DFT results

Compound & Symmetry & System & Functional & Remark & Result & lab value \\
\hline
monoclinic lutetium niobium selenide LuNbSe6 & Pm, #6 & - & vdW-DF-C09 & - & electronic density of states near the Fermi level (within about 0.2 eV) 0.255 states/eV per atom & - \\
CdZnTe2 & I-42d & (110) surface, 4.5 Å film & PBE+D3(BJ) & - & electron affinity χ 3.08 eV & - \\
Ca2AgZn & Amm2 & - & DFT (PBE) & - & electronic density of states near the Fermi level (within about 0.2 eV) 0.657 states/eV per atom; Fermi velocity averaged over the Fermi surface 4.794 10⁵ m/s & - \\
MnFeNi & Pmmm & - & DFT (PBEsol) & doubtful & electronic density of states near the Fermi level (within about 0.2 eV) 1.192 states/eV per atom; degree of spin polarisation around E_F 31.79 %; maximum atom-resolved spin moment 2.322 μ_B & - \\
rhombohedral indium aluminum antimonide InAlSb2 (11-20) surface & R3m, #160 & 4.5 Å thick film & DFT-LDA & - & ionization potential 5.16 eV & - \\
monoclinic ZrTiSiGe (010) surface & P21/m, #11 & 7.4 Å thick film & DFT (PBE) & - & workfunction 3.79 eV & - \\
c-boron arsenide & - & neutral Li interstitial defect, periodic cell with 54 atoms & DFT (PBE) & - & largest host-atom relaxation distance 0.055 Å & - \\
monoclinic barium lead zinc oxide BaPb2Zn3O6 & C2, #5 & - & MACE-MPA-0 (machine-learned potential) & - & formation energy per atom -1.56 eV per atom & - \\
orthorhombic TiO2 (titanium dioxide) & Pnma, #62 & (001) slab, 13.5 Å thick film & SevenNet-l3i5 (machine-learned potential) & doubtful & γ_surf 0.75 J/m² & TiO2 (rutile, P42/mnm): mean surface energy = 2.2 J/m² (calorimetry) \\
SrSnP & - & (001) film, about 9 Å thick (on the ordered crystal's own axes), with In for the outermost Sn & HSEsol & - & calculated band gap 0.58 eV & - \\
rhombohedral niobium carbide Nb4C3 (11-20) surface & R3m, #160 & 4.7 Å thick film & DFT (PBE) & - & workfunction 3.76 eV & - \\
orthorhombic TaNbAsP (010) surface & Imm2, #44 & 6.8 Å thick film & DFT (PBEsol) & - & γ_surf 2.71 J/m² & - \\
In6P4SbAs & Cm & - & r2SCAN meta-GGA & - & average distance from As to its 4 nearest neighbors 2.650 Å; average distance from Sb to its 4 nearest neighbors 2.781 Å & - \\
orthorhombic Pb4Te2SSe & Pmmm, #47 & - & DFT (PBEsol) & - & atomic volume 30.5 Å3/atom & - \\
orthorhombic RuIr intermetallic & Pmmn, #59 & (001) slab, 19.0 Å thick film & rev-vdW-DF2 & - & workfunction 5.08 eV & - \\
β-silicon nitride & - & N-site C (site 1 of 2), 1 out of 16 & PBE+D3(BJ) & - & total spin magnetic moment of the cell 1 μ_B; maximum atom-resolved spin moment 0.536 μ_B & - \\
trigonal ZnSiN2 (zinc silicon nitride) & P3m1, #156 & neutral N vacancy (next to 1 Si), periodic cell with 36 atoms & DFT-LDA & doubtful & total spin magnetic moment of the cell 0.262 μ_B; maximum atom-resolved spin moment 0.064 μ_B & - \\
B2 AlRu & - & - & DFT (PBEsol) & - & lattice parameter a 2.976 Å & a = 2.992 Å (quoted from Fleischer et al.) \\
monoclinic Ni3Al4 intermetallic & C2/m, #12 & - & EAM (force field) & without LO-TO splitting & highest Γ-point phonon frequency 374 1/cm & - \\
Ni2GeSi & - & (001)-oriented film, approximately 12 Å thick, indexed in the ordered unit cell, with Hf on the outermost Ge sites & DFT (PBE) & - & workfunction 3.39 eV & - \\
orthorhombic sodium lithium copper oxide NaLiCu2O2 & Immm, #71 & - & HSE06+D4 & doubtful: it includes the strain energy of another functional's geometry & energy of mixing ΔE_mix (reference states: LiCuO and NaCuO, both in space group I4/mmm) 53.63 meV per atom & - \\
ScSbO4 & Cmmm & Mn substituting for Sc, 1 in 4 & DFT (PBE) & - & total spin magnetic moment of the cell 3.969 μ_B; maximum atom-resolved spin moment 3.570 μ_B & - \\
monoclinic SnSi3C4 & Cm, #8 & - & PET-MAD-S 1.6 (machine-learned potential) & - & bulk elastic modulus 159 GPa & - \\
monoclinic cobalt nickel platinum silicide CoNiPt6Si8 & Cm, #8 & - & revTPSS & - & electronic density of states near the Fermi level (within about 0.4 eV) 0.262 states/eV per atom & - \\
tetragonal lanthanum iridium silicide LaIrSi3 (100) surface & I4mm, #107 & 6.4 Å thick film & DFT (PBE) & - & average nearest-neighbor distance ⟨d_NN⟩ 2.537 Å; geometric slab thickness excluding atomic radii 4.419 Å; shortest nearest-neighbor distance 2.325 Å & - \\
RhSi & P21/c & (001) surface, 10.2 Å film & DFT (PBEsol) & - & electronic density of states near the Fermi level (within about 0.2 eV) 0.326 states/eV per atom & - \\
rhombohedral As2Se3 (arsenic triselenide) & R-3m, #166 & 2D slab, 2L & DFT-LDA & - & calculated min. direct gap 0.483 eV & bulk As2Se3 (phase not stated): smallest direct gap = 2.0 eV (single crystal, 300 K, optical absorption) \\
HAlO2 & Cmc21 & - & HSEsol & - & calculated widest band gap in the vicinity of the Fermi level 7.027 eV; calculated energy of the lowest unoccupied state relative to the highest occupied state 7.027 eV & - \\
cubic TiSi (titanium monosilicide) & Fm-3m, #225 & (110) slab, 3.6 Å thick film & DFT (PBEsol) & doubtful & electronic density of states near the Fermi level (within about 0.2 eV) 1.018 states/eV per atom & - \\
rhombohedral Zn9Te8Cl & R3m, #160 & distant dopant pair & r2SCAN meta-GGA & doubtful & E(pair) − E(isolated defects) 0.097 eV & - \\
TlSe-type thallium indium ditelluride & - & - & DFT-LDA & - & atomic volume 29.9 Å3/atom & volume = 32.28 Å³/atom (diffraction) \\
monoclinic SnGeSi2O8 & C2, #5 & neutral O vacancy (site 3 of 4), periodic cell with 24 atoms & r2SCAN meta-GGA & - & mean outward relaxation of the nearest neighbours around the defect -0.293 Å; largest host-atom relaxation distance 0.582 Å & - \\